{"formula": "rhombohedral Hg5Se2Te3", "sg": "No. 166", "case": "on the lattice of Cd5Se2Te3", "xc": "LDA", "remark": "doubtful", "DOS within ~0.2 eV of E_F [states/eV per atom]": 0.481}
{"formula": "monoclinic magnesium zinc oxide MgZn4O5", "sg": "No. 12", "case": "-1.5% biaxial strain in the (001) plane, other dimensions held", "xc": "r²SCAN", "mean nearest-neighbour distance [angstrom]": 2.095, "minimum distance from Zn to its nearest neighbors [angstrom]": 2.102, "longest Zn–X distance (X = first-shell neighbor) [angstrom]": 2.136}
{"formula": "GeZrN2", "sg": "R-3m", "xc": "SevenNet-l3i5 (machine-learned potential)", "remark": "without LO-TO splitting", "highest optical phonon frequency at Γ [1/cm]": 476}
{"formula": "rhombohedral chromium iron oxide Cr3FeO6", "sg": "No. 146", "case": "-3% biaxial strain in the (0001) plane", "xc": "PBE", "highest spin moment of any atom [Bohr magnetons]": 3.739, "average in-plane stress (tensile positive) [GPa]": -8.313}
{"formula": "orthorhombic RuPtCu2Al8 intermetallic", "sg": "No. 21", "xc": "PET-MAD-S 1.6 (machine-learned potential)", "heat of formation [eV/atom]": -0.40}
{"formula": "orthorhombic sodium scandium bismuth antimonide NaScBi2Sb2", "sg": "No. 38", "xc": "PBE", "volume per atom [A^3/atom]": 28.2}
{"formula": "orthorhombic WMo3 intermetallic", "sg": "No. 71", "xc": "PBEsol", "DOS within ~0.2 eV of E_F [states/eV per atom]": 0.574, "average v_F [10⁵ m/s]": 7.363, "Drude plasma energy ħω_p averaged over directions [eV]": 8.230, "directionally averaged resistivity–mean free path product [10⁻¹⁶ Ω m²]": 6.552}
{"formula": "trigonal Cd3S2Se", "sg": "No. 157", "xc": "PBE", "m_h* (harmonic average over directions) [m_e]": 0.284}
{"formula": "VCuBr2F", "sg": "P2/m", "case": "at 10 GPa", "xc": "r²SCAN", "net magnetization [μB per atom]": 0.60}
{"formula": "trigonal S", "sg": "No. 152", "measured": "S (amorphous, glassy): Poisson's ratio = 0.379 (273 K)", "xc": "PBEsol", "elastic constant C33 [GPa]": 120.1, "elastic constant C44 [GPa]": 7.30, "VRH Poisson's ratio": 0.256}
{"formula": "Cs3Ca2Cl7", "sg": "I4/mmm", "xc": "PBEsol", "electron effective mass m* [m_e]": 0.42}
{"formula": "CsGaS2-mC16", "sg": "No. 15", "case": "+1.2% biaxial strain in the (001) plane", "measured": "CsGaS2 (C2/c): a = 7.432, b = 12.22, c = 5.911 Å (powder, X-ray diffraction, on the paper's own axes)", "xc": "PBE", "lattice parameter a [angstrom]": 7.825, "b-axis lattice constant [angstrom]": 12.54, "cell length c [angstrom]": 6.001, "calculated density [g/cc]": 3.284, "mean nearest-neighbour distance [angstrom]": 2.681, "minimum distance from Ga to its nearest neighbors [angstrom]": 2.325}
{"formula": "orthorhombic cadmium mercury zinc selenide Cd3Hg3Zn2Se8", "sg": "No. 35", "case": "+2.4% biaxial strain in the (001) plane", "xc": "PBEsol", "longest Zn–X distance (X = first-shell neighbor) [angstrom]": 2.474, "ε_⊥ (normal to the (001) plane) [%]": -3.475}
{"formula": "VNbN2", "sg": "P-3m1", "xc": "PBEsol", "calculated E_gap [eV]": 0.00}
{"formula": "trigonal gallium aluminum arsenide Ga3AlAs4", "sg": "No. 156", "case": "+3.6% uniaxial strain along [0001]", "xc": "GFN1-xTB (tight binding)", "remark": "without LO-TO splitting", "highest optical phonon frequency at Γ [1/cm]": 305}
{"formula": "B2 CoFe", "sg": "No. 221", "case": "at 3 GPa", "measured": "CoFe (Pm-3m) at ambient pressure: volume = 11.66 Å³/atom (diffraction)", "xc": "PBEsol", "volume per atom [A^3/atom]": 11.0}
{"formula": "ZrSn2PtSe8", "sg": "C2/m", "xc": "HSEsol", "calculated minimum vertical band gap [eV]": 0.690}
{"formula": "GeC", "sg": "P-6m2", "xc": "PET-MAD-S 1.6 (machine-learned potential)", "remark": "doubtful: it includes the strain energy of another functional's geometry", "heat of formation [eV/atom]": 1.66}
{"formula": "trigonal In2GaP2Sb", "sg": "No. 156", "xc": "WC", "volume per atom [A^3/atom]": 26.9}
{"formula": "thortveitite-type Mg2As2O7", "case": "+1% uniaxial strain along [100]", "xc": "r²SCAN", "strain energy [meV atom⁻¹]": 0.368, "longitudinal stress in uniaxial tension (+) or compression (−) [GPa]": 1.219}
{"formula": "orthorhombic vanadium tungsten oxide VWO5", "sg": "No. 26", "xc": "r²SCAN", "remark": "doubtful: it includes the strain energy of another functional's geometry", "heat of formation [eV/atom]": -2.29}
{"formula": "SnSe", "sg": "P63mc", "measured": "SnSe (Fm-3m): volume = 27.27 Å³/atom (diffraction)", "xc": "r2SCAN+rVV10", "volume per atom [A^3/atom]": 33.5}
{"formula": "AgAlTe2", "sg": "P3m1", "xc": "PBEsol", "lattice parameter a [angstrom]": 4.406, "cell length c [angstrom]": 7.249, "calculated density [g/cc]": 5.315, "mean nearest-neighbour distance [angstrom]": 2.628}
{"formula": "Sr2TiSnO6", "sg": "P4/m", "case": "-2.25% biaxial strain in the (110) plane", "xc": "PBE", "remark": "doubtful", "longest Ti–X distance (X = first-shell neighbor) [angstrom]": 1.995}